| compound | symmetry | case | method | theoretical direct band gap [eV] | observed |
|---|---|---|---|---|---|
| monoclinic arsenic tritelluride | - | - | rVV10 | 0.405 | band gap 0.43 eV |
| BaCu2GeS4 | P3121 | +0.8% biaxial strain in the (0001) plane | revPBE0 | 3.187 | unstrained BaCu2GeS4 (P3121): band gap 2.47 eV (powder) |
| cubic cadmium sulphide | F-43m, cubic | [001] axis strained by +1%, remaining dimensions unchanged | HSE06 | 1.862 | unstrained CdS (cubic, F-43m): band gap 2.5 eV (298 K) |
| ordered Cd0.5Zn0.5Se | P-4m2, tetragonal | (001)-plane biaxial strain: -1% | r2SCAN0 | 2.755 | unstrained Cd0.5Zn0.5Se (alloy, F-43m): band gap 2.1 eV (experimental value quoted from Adachi's 2009 compilation) |
| CaF2 | Fm-3m | on the lattice of CdF2 | HSE06 | 9.879 | unstrained CaF2 (Fm-3m): smallest direct gap 12.1 eV (far-UV reflectance) |
| Li2PbGeTe4 | I-42m, tetragonal | - | HSE06 | 1.111 | - |
| chalcopyrite CdSnP2 | I-42d | +1.5% shear strain between [110] and [001] | PBEsol | 0.333 | unstrained CdSnP2 (I-42d): band gap 1.17 eV |
| Zr2HfS2Se4 | P3m1, trigonal | - | HISS | 2.088 | - |